Calculated properties

| formula | symmetry | functional | remark | result | experimental value |
|---|---|---|---|---|---|
| FeRh2U | P4/mmm | r²SCAN | - | largest atomic moment 2.87 μB; magnetisation 0.28 T; size of the spin polarisation at Fermi level 80 % | - |
| N2Pb3Sr7 | I4/mmm | r²SCAN | - | largest atomic moment 0.59 μB; magnetisation 0.00 T; size of the spin polarisation at Fermi level 0.00 %; lead of parallel spins over the best other order -43 meV per magnetic atom | - |
| LaLiTl | P-6m2 | r²SCAN | - | largest atomic moment 0.12 μB; magnetisation 0.03 T; size of the spin polarisation at Fermi level 33 %; lead of parallel spins over the best other order 9 meV per magnetic atom | - |
| AsMo15O48Y16 | P-1 | r2SCAN+U | - | largest atomic moment 1.68 μB; magnetisation 0.04 T; lead of parallel spins over the best other order -55 meV per magnetic atom | - |
| O48Ru15Y16Zr | P-1 | r²SCAN | the magnetic order is undecided | largest atomic moment 0.62 μB; magnetisation 0.18 T; size of the spin polarisation at Fermi level 100 %; lead of parallel spins over the best other order 2 meV per magnetic atom | - |
| Ga20MoO48Sc11 | P1 | r²SCAN | - | largest atomic moment 1.74 μB; magnetisation 0.04 T | - |
| PrCr2Si2C | P4/mmm | r2SCAN+rVV10 | 4f moments left out | largest atomic moment 1.47 μB; magnetisation 0.00 T; size of the spin polarisation at Fermi level 0.00 %; lead of parallel spins over the best other order -14 meV per magnetic atom | - |
| Zr4Cu2N | Fd-3m | HSE06 | the magnetic order is undecided | largest atomic moment 0.15 μB; magnetisation 0.15 T | - |
| FeHf15N8 | Imm2 | r²SCAN | - | largest atomic moment 2.90 μB; magnetisation 0.00 T; size of the spin polarisation at Fermi level 0.00 %; lead of parallel spins over the best other order -14 meV per magnetic atom | - |
| O5Ti4 | I4/m | r²SCAN | - | largest atomic moment 0.48 μB; magnetisation 0.00 T; size of the spin polarisation at Fermi level 0.00 %; lead of parallel spins over the best other order -8 meV per magnetic atom | - |
| Ba2Ni | C2/m | r²SCAN | - | largest atomic moment 0.37 μB; magnetisation 0.00 T; size of the spin polarisation at Fermi level 1 %; lead of parallel spins over the best other order -11 meV per magnetic atom | - |
| manganese orthogermanate (Mn2GeO4) | Pnma | r2SCAN+U | - | largest atomic moment 4.26 μB; magnetisation 0.00 T; lead of parallel spins over the best other order -21 meV per magnetic atom | - |
| Ga5Mn2Sc | I4/mmm | r2SCAN+rVV10 | - | largest atomic moment 3.33 μB; magnetisation 0.00 T; size of the spin polarisation at Fermi level 0.00 %; lead of parallel spins over the best other order -12 meV per magnetic atom | - |
| Mg31TiO32 | Pm-3m | r2SCAN0 | the magnetic order is undecided | largest atomic moment 1.34 μB; magnetisation 0.04 T | - |
| FePaSb2 | P4/nmm | r2SCAN+rVV10 | the magnetic order is undecided | largest atomic moment 2.26 μB; magnetisation 0.00 T; size of the spin polarisation at Fermi level 0.00 %; lead of parallel spins over the best other order -2 meV per magnetic atom | - |
| Y4In2O | P21/m | r2SCAN+rVV10 | the magnetic order is undecided | largest atomic moment 0.04 μB; magnetisation 0.02 T; size of the spin polarisation at Fermi level 32 % | - |
| manganese orthovanadate (Mn3V2O8) | Cmce | r2SCAN+U+rVV10 | the magnetic order is undecided | largest atomic moment 4.14 μB; magnetisation 0.38 T; lead of parallel spins over the best other order -19 meV per magnetic atom | ordered moment 3.9 μB (for Mn, 3.04 K, neutron powder diffraction) |
| MnPt5Sb | P4/mmm | r²SCAN | - | largest atomic moment 4.16 μB; magnetisation 0.46 T; size of the spin polarisation at Fermi level 19 %; lead of parallel spins over the best other order 21 meV per magnetic atom | - |
| monoclinic vanadium dioxide | P2_1/c | r2SCAN+U | the magnetic order is undecided | largest atomic moment 0.82 μB; magnetisation 0.39 T; lead of parallel spins over the best other order 0.0 meV per magnetic atom | - |
| NiTe2V | Pmna | r2SCAN+rVV10 | - | largest atomic moment 1.72 μB; magnetisation 0.00 T; size of the spin polarisation at Fermi level 0.00 %; lead of parallel spins over the best other order -48 meV per magnetic atom | - |
| Ti2ON | P4/mmm | r²SCAN | the magnetic order is undecided | largest atomic moment 0.33 μB; magnetisation 0.00 T; size of the spin polarisation at Fermi level 0.00 %; lead of parallel spins over the best other order -2 meV per magnetic atom | - |
| ThCo2Ni3 | Cmmm | r²SCAN | - | largest atomic moment 1.69 μB; magnetisation 0.48 T; size of the spin polarisation at Fermi level 59 %; lead of parallel spins over the best other order 17 meV per magnetic atom | - |
| Ba7NiO32W8 | P1 | B3LYP | the magnetic order is undecided | largest atomic moment 1.66 μB; magnetisation 0.03 T | - |
| AlCa24Co5O36 | P-3 | r2SCAN+U | the magnetic order is undecided | largest atomic moment 1.09 μB; magnetisation 0.09 T; size of the spin polarisation at Fermi level 97 %; lead of parallel spins over the best other order 1 meV per magnetic atom | - |